According to DFT (PBEsol), zinc-blende GaP (space group F-43m) (-3% biaxial strain in the (111) plane, other dimensions held) (remark: without LO-TO splitting) has a highest phonon wavenumber at q = 0 (without LO–TO splitting) of 385 cm^-1. When unstrained GaP (zinc blende, F-43m) is measured, the highest zone-centre phonon is 367 cm⁻¹ (Raman spectroscopy).